Cu1 Mn1 Zr2 (P4/mmm, No. 123) | PBEsol | Debye temperature from elastic constants 279.0 K
Al2 Ba1 Te4 (P4/nbm, No. 125) | PBEsol | V/N 33.9 Å³ per atom; vs measured: volume = 34.77 Å³/atom (diffraction)
Ga6NP3As2 (Pm) | r2SCAN | V/N 19.4 Å³ per atom
Cu3 Ti1 (Pmmn, No. 59), (100) surface, film 4.3 angstroms in thickness | r2SCAN | WF 4.24 eV
Ti6PdSb (Pm-3) | r2SCAN | N(E) within ~0.4 eV of E$_{F}$ 1.062 states/eV per atom
Hf2 S8 V1 Zr1 (P2/m, No. 10) | r2SCAN+D3(BJ) | cell length a 6.170 Å | unit-cell parameter b 3.571 Å | cell parameter along the c axis 11.60 Å
Au4InSnSb2 (I4/mmm) | PBEsol | N(E) within ~0.4 eV of E$_{F}$ 0.468 states/eV per atom
Ti3Cr2N5 (Immm), (001) surface, 14.6 Å film | r2SCAN | E$_{surf}$ 2.77 J m-2
Mg2 Sc1 Zn1 (P4mm, No. 99), (110) surface, film 17.8 angstroms in thickness | PBEsol | N(E) within ~0.2 eV of E$_{F}$ 0.746 states/eV per atom
Fe1 Ni1 Pd1 Pt1 (Amm2, No. 38), neutral antisite Pt on the Ni sublattice (PtNi) (site 1 of 2), supercell of 32 atoms | BEEF-vdW | N(E) within ~0.4 eV of E$_{F}$ 0.949 states/eV per atom | spin polarisation near the Fermi level -56.75 % | total spin moment per cell 36.33 Bohr magnetons | largest atomic spin magnetic moment 3.130 Bohr magnetons
Ni1 Sc1 Ti1 (P-62m, No. 189) | AM05 | N(E) within ~0.4 eV of E$_{F}$ 0.922 states/eV per atom
Ba1 C2 Mn2 (I4/mmm, No. 139), (101) surface, film 10.2 angstroms in thickness | PBEsol | N(E) within ~0.2 eV of E$_{F}$ 0.710 states/eV per atom | spin polarisation near the Fermi level -19.55 % | largest atomic spin magnetic moment 1.347 Bohr magnetons
Mo2 P3 (P-6m2, No. 187) | r2SCAN | N(E) within ~0.4 eV of E$_{F}$ 0.201 states/eV per atom
CuPt-ordered In$_{0.5}$Ga$_{0.5}$Sb (R3m, No. 160), (11-20) surface, film 4.5 angstroms in thickness | LDA | E$_{vac}$ − E$_{VBM}$ 5.01 eV
Ge1 S5 Sc5 (C2/m, No. 12), (010) surface, film 7.8 angstroms in thickness | HISS | calculated bandgap energy 0.00 eV
sanmartinite (zinc tungsten oxide), Ge on the Zn site (GeZn), sublattice concentration 1/4 | HISS (remark: doubtful) | calculated largest gap near E$_{F}$ 2.455 eV
chalcopyrite magnesium silicon diphosphide (I-42d, No. 122), Sn on the Mg site (SnMg), sublattice concentration 1/10 | r2SCAN+D3(BJ)-ATM | substitution energy E$_{sub}$ 3.01 eV
Ag1 As3 Sn2 (Cc, No. 9), (010) surface, film 6.4 angstroms in thickness | HISS (remark: doubtful: it includes the strain energy of another functional's geometry) | E$_{surf}$ 0.60 J m-2
RbCo2Se2 (I4/mmm), (101) surface, 3.7 Å film | HISS | magnetic moment per atom 0.92 μB per atom
Br3 Cu1 Fr4 (Cmmm, No. 65) | HSE06 | V/N 53.3 Å³ per atom
Sc5Ag4Zn (P4/mmm) | PBEsol | ΔE$_{f}$ -0.32 eV per atom
Ru1 Si2 Ta2 (C2/m, No. 12), Al on the Si site (AlSi), sublattice concentration 1/12 | r2SCAN+SOC (remark: doubtful: it includes the strain energy of another functional's geometry) | substitution energy E$_{sub}$ 0.79 eV
As1 B4 N1 P2 (Cm, No. 8) | r2SCAN+SOC | N(E) within ~0.4 eV of E$_{F}$ 0.045 states/eV per atom
rhombohedral double perovskite Ba$_{2}$BiTaO$_{6}$, W on the Ta site (WTa), sublattice concentration 1/4 | LDA | total spin moment per cell 1 Bohr magnetons | largest atomic spin magnetic moment 0.553 Bohr magnetons